First-principles data

According to LDA, Al3AsBi2 (space group P3m1) has a volume of 27.8 Å³ per atom.

According to PBE, Mn₂AlO₄ (space group #74) has a volume of 10.6 Å³ per atom.

At the PBEsol level, BaSrNbTiO₆ (space group #47) shows a volume of 12.7 Å³ per atom.

At the PET-OMAD-S (machine-learned potential) level, PbTi₂SnO₆ (space group #99) (biaxial ε∥ = -0.75%, (110) plane) shows a volume of 12.7 Å³ per atom.

As measured, unstrained FeAs (Pnma) has a volume of 13.81 Å³/atom (diffraction). According to PET-OMat-S (machine-learned potential), westerveldite (iron arsenide) (biaxial ε∥ = -1.5%, (001) plane) has a volume of 13.1 Å³ per atom.

At the PBE level, CoPtCu6 (space group P-6m2) (+0.75% biaxial strain in the (0001) plane) shows a volume of 12.6 Å³ per atom.

According to MACE-MPA-0 (machine-learned potential), Cu₂TeSe (space group #187) (biaxial ε∥ = -1%, (0001) plane) (remark: doubtful: it relaxed to a cell whose proportions differ from the given one's by over 8%) has a volume of 19.1 Å³ per atom.

According to PBE, HfVAlC (space group P3m1) (P3m1 order with 50% unlike pairs) has a volume of 14.3 Å³ per atom.

At the PBE level, Al3Ge2 (space group P4/mbm) shows a volume of 18.2 Å³ per atom.

At the PBE+U level, Na₂CrV₂O₈ (space group #32) shows a volume of 16.3 Å³ per atom.

According to WC, Hg2TeS (space group P4/mmm) (at 1 GPa) has a volume of 24.0 Å³ per atom.

In the lab, unstrained Be2C (Fm-3m) shows a volume of 6.77 Å³/atom (diffraction). According to LDA, Be2C (space group Fm-3m) (+2.4% biaxial strain in the (110) plane) has a volume of 6.7 Å³ per atom.

Experimentally, Ba2ZrO4 (I4/mmm) has a volume of 17.16 Å³/atom (diffraction). At the PBEsol level, K2NiF4-type Ba₂ZrO₄ shows a volume of 16.8 Å³ per atom.

At the PBEsol level, TiPdNi₂Ge₄ (space group #6) shows a volume of 14.8 Å³ per atom.

At the PET-OMat-S+D3(BJ) (machine-learned potential) level, In₃Al₃PAs₅ (space group #156) shows a volume of 25.0 Å³ per atom.

At the CHGNet 0.3.0 (machine-learned potential) level, MgZn3O4 (space group Amm2) (-2% uniaxial strain along [010]) shows a volume of 12.8 Å³ per atom.

At the PBE level, Al₄PSb₃ (space group #38) shows a volume of 27.7 Å³ per atom.

According to PET-OMAD-S (machine-learned potential), InGaAl₂N₄ (space group #111) (biaxial ε∥ = -0.5%, (001) plane) has a volume of 11.8 Å³ per atom.

In experiments on LaNbO4 (C2/c), the volume is 13.95 Å³/atom (diffraction). According to SevenNet-0+D3(BJ) (machine-learned potential), LaNbO4 (space group P-4m2) (remark: doubtful) has a volume of 12.3 Å³ per atom.

Measurements on BiFeO3 (R3c) at ambient pressure find a volume of 12.48 Å³/atom (diffraction). At the PET-OMat-S (machine-learned potential) level, bismuth ferrite (space group #160) (under 16 GPa) shows a volume of 10.9 Å³ per atom.

According to PET-MAD-S 1.6+D3(BJ) (machine-learned potential), W₂SSe₃ (space group #156) (biaxial ε∥ = +0.75%, (0001) plane) has a volume of 20.3 Å³ per atom.

At the PBEsol level, Cu₂InAl₃ (space group #42) shows a volume of 15.7 Å³ per atom.

At the PBEsol level, W₂VGe₂Si₄ (space group #12) shows a volume of 13.7 Å³ per atom.

At the MACE-MPA-0 (machine-learned potential) level, Fe₃CoPtNi (space group #99) shows a volume of 12.5 Å³ per atom.